DFT results

According to SevenNet-0+D3(BJ) (machine-learned potential), SnSi₃O₈ in #5 (at 10 GPa) has a volume of 11.2 Å³ per atom.

At the HSE06@PBE level, GaAl₇N₈ in #8 shows a calculated band gap of 5.19 eV.

At the GGA-PBEsol level, Sr2Pd5Cd5 in P-6m2 shows a density of states within about 0.4 eV of the Fermi level of 0.416 states/eV per atom, a shear modulus (Hill average) of 38.45 GPa, a Young's modulus (Hill average) of 100.3 GPa, an elastic constant C11 of 128.1 GPa, an elastic constant C12 of 55.41 GPa and an elastic constant C13 of 59.67 GPa.

According to r²SCAN, Co₂NCl in #156 (on the lattice of Co2NBr) has a density of states within about 0.2 eV of the Fermi level of 0.661 states/eV per atom, a mean Fermi velocity of 1.903 10⁵ m/s, a spin polarisation near the Fermi level of 45.51 % and a largest spin moment on one atom of 2.071 μB.

According to GGA-PBE, NaBiZr₂O₆ in #38 (remark: without LO-TO splitting) has a top optical phonon of 741 cm⁻¹.

At the SevenNet-l3i5+D3(BJ) (machine-learned potential) level, PbSnO2 in P4mm (remark: without LO-TO splitting) shows a top optical phonon of 426 cm⁻¹.

At the rVV10 level, AuAlHf₂O₆ in #25 (at 5 GPa) shows a calculated band gap of 0.65 eV.

According to RPBE, CoPdSn₄ in #123 has a lowest optical phonon at the zone centre (negative if imaginary) of 68.14 cm⁻¹.

According to MACE-MPA-0 (machine-learned potential), YScN₂ in #156 has an energy of formation of -1.80 eV per atom.

At the MACE-MPA-0 (machine-learned potential) level, InGaAlAs₃ in #156 (-3% biaxial strain in the (0001) plane) shows an energy relative to the unstrained cell of 19.96 meV/atom and a mean in-plane stress, positive in tension of -4.362 GPa.

Experimentally, unstrained TaSe2 (P63/mmc) has a volume of 21.58 Å³/atom (diffraction). At the r²SCAN+rVV10 level, TaSe2 in P63/mmc (+1.5% biaxial strain in the (0001) plane) shows a volume of 23.0 Å³ per atom.

At the GGA-PBEsol level, a sheet of HfSnMoS6 shows a lattice constant a of 6.233 Å, a mean distance to the nearest neighbour of 2.450 Å and a height between the outermost atoms of 2.832 Å.